DFT results

Task: estimate the r2SCAN+rVV10 result for neutral antisite Tl on the Sn sublattice (TlSn) in SnCu₂Tl₂Se₄ (#42) (36-atom cell).
Answer: calculated widest DOS gap near the Fermi level E_F 0.442 eV and calculated energy gap between occupied and unoccupied states 0.000 eV

Q: What does HSE06 give for In-site Ga (GaIn) in AlInHg₂Cl₄ (#8) (1 in 4)?
A: The calculated widest DOS gap near the Fermi level E_F is 1.481 eV and the calculated energy gap between occupied and unoccupied states is 1.481 eV.

Q: What does PBEsol+U+SOC give for SnAg₂BeS₄ (#82)?
A: The calculated widest DOS gap near the Fermi level E_F is 0.930 eV and the calculated energy gap between occupied and unoccupied states is 0.930 eV.

In experiments on WSi2 (hexagonal, P6222), the band gap is 0.4 eV (film, resistivity vs temperature).
Task: estimate the HSE06 result for hexagonal tungsten disilicide (#180).
Answer: calculated widest DOS gap near the Fermi level E_F 0.404 eV and calculated energy gap between occupied and unoccupied states 0.404 eV

Task: estimate the HSEsol result for a 2D sheet of TiHfSSe₃.
Answer: calculated widest DOS gap near the Fermi level E_F 0.649 eV and calculated energy gap between occupied and unoccupied states 0.649 eV

When undoped CdCu2SiS4 (Pmn21) is measured, the optical gap is 2.52 eV (at an unstated temperature, by diffuse reflectance spectroscopy).
Task: estimate the PBEsol result for Si-site Fe (FeSi) in CdCu₂SiS₄ (#31) (1 in 4) (remark: doubtful).
Answer: calculated widest DOS gap near the Fermi level E_F 0.359 eV

Task: estimate the r2SCAN+SOC result for Cd₂Pb₆SeTe₇ (#6).
Answer: calculated widest DOS gap near the Fermi level E_F 0.488 eV and calculated energy gap between occupied and unoccupied states 0.488 eV

Task: estimate the PBEsol result for a neutral vacant N site (VN) (next to 1 Ga, 1 Sc and 2 Y) in GaSc₂YN₄ (#6) (32-atom cell) (remark: doubtful: the moment doesn't fit the electron count, so bands are partly filled on this k-mesh).
Answer: calculated widest DOS gap near the Fermi level E_F 1.135 eV and calculated energy gap between occupied and unoccupied states 0.000 eV

Q: What does DD-PBE0 give for InGa3Al3N7 (R3m)?
A: The calculated widest DOS gap near the Fermi level E_F is 2.521 eV and the calculated energy gap between occupied and unoccupied states is 2.521 eV.

Task: estimate the GW (G0W0@r2SCAN) result for Ni substituting for Mn in MnBiAsO5 (P-1) (1 in 4).
Answer: calculated widest DOS gap near the Fermi level E_F 3.735 eV and calculated energy gap between occupied and unoccupied states 3.735 eV

Q: What does HSEsol give for Be-site Al (AlBe) in strontium fluoroberyllate (#14) (1 in 8)?
A: The calculated widest DOS gap near the Fermi level E_F is 6.361 eV, the calculated energy gap between occupied and unoccupied states is 2.414 eV, the net spin magnetisation per cell is 1 μ_B and the largest atomic spin magnetic moment is 0.089 μ_B.

Q: What does DSH give for Fe-site Pb (PbFe) in Fe₂LiKCs₄F₁₂ (#166) (1 in 4) (remark: doubtful)?
A: The calculated widest DOS gap near the Fermi level E_F is 3.763 eV.

Task: estimate the HSE06 result for Cs4AsI (R-3m).
Answer: calculated widest DOS gap near the Fermi level E_F 0.284 eV and calculated energy gap between occupied and unoccupied states 0.284 eV

Q: What does B3PW91 give for a neutral In vacancy (site 1 of 3) in In3Ga5P7As (Pmm2) (32-atom cell) (remark: doubtful: the moment doesn't fit the electron count, so bands are partly filled on this k-mesh)?
A: The calculated widest DOS gap near the Fermi level E_F is 0.772 eV, the calculated energy gap between occupied and unoccupied states is 0.000 eV, the net spin magnetisation per cell is 0.749 μ_B and the largest atomic spin magnetic moment is 0.065 μ_B.

Task: estimate the PBEsol result for ZnCdMg₆O₈ (#12).
Answer: calculated widest DOS gap near the Fermi level E_F 2.712 eV and calculated energy gap between occupied and unoccupied states 2.712 eV

In the lab, undoped GaSe (R3m) shows a band gap of 2.0 eV.
Task: estimate the HSE06+D3(BJ) result for Ga-site Sc (ScGa) (site 2 of 2) in γ-gallium selenide (#160) (1 in 14).
Answer: calculated widest DOS gap near the Fermi level E_F 1.765 eV and calculated energy gap between occupied and unoccupied states 1.765 eV

Q: What does HSE06 give for Sn₂Ba₃O₇ (#139)?
A: The calculated widest DOS gap near the Fermi level E_F is 3.529 eV and the calculated energy gap between occupied and unoccupied states is 3.529 eV.

Q: What does HSE06 give for Sb-site As (AsSb) in Ag₂SrBaSb₂ (#164) (1 in 8)?
A: The calculated widest DOS gap near the Fermi level E_F is 0.487 eV and the calculated energy gap between occupied and unoccupied states is 0.487 eV.

Q: What does HSE06 give for a neutral vacant Gd site (Va_Gd) (site 2 of 2) in V₂Gd₂O₇ (#2) (44-atom cell) (remark: not the ground state; doubtful)?
A: The calculated widest DOS gap near the Fermi level E_F is 1.472 eV.

Task: estimate the mTASK result for Nb₂SrBa₃O₉ (#164).
Answer: calculated widest DOS gap near the Fermi level E_F 4.220 eV and calculated energy gap between occupied and unoccupied states 4.220 eV

Task: estimate the r2SCANh result for Li-site Ag (AgLi) in LiH₃NI (#4) (1 in 12).
Answer: calculated widest DOS gap near the Fermi level E_F 4.785 eV and calculated energy gap between occupied and unoccupied states 4.785 eV

Task: estimate the N12 result for a neutral vacant Cs site (VCs) in ZrAgCsF₆ (#149) (54-atom cell).
Answer: calculated widest DOS gap near the Fermi level E_F 4.256 eV and calculated energy gap between occupied and unoccupied states 0.000 eV

Task: estimate the HSE06+D3(BJ) result for Sb₆S₂Se₄Te₃ (#1).
Answer: calculated widest DOS gap near the Fermi level E_F 0.570 eV and calculated energy gap between occupied and unoccupied states 0.570 eV

Task: estimate the LDA result for Cs₂PoBr₆ (#225).
Answer: calculated widest DOS gap near the Fermi level E_F 2.042 eV and calculated energy gap between occupied and unoccupied states 2.042 eV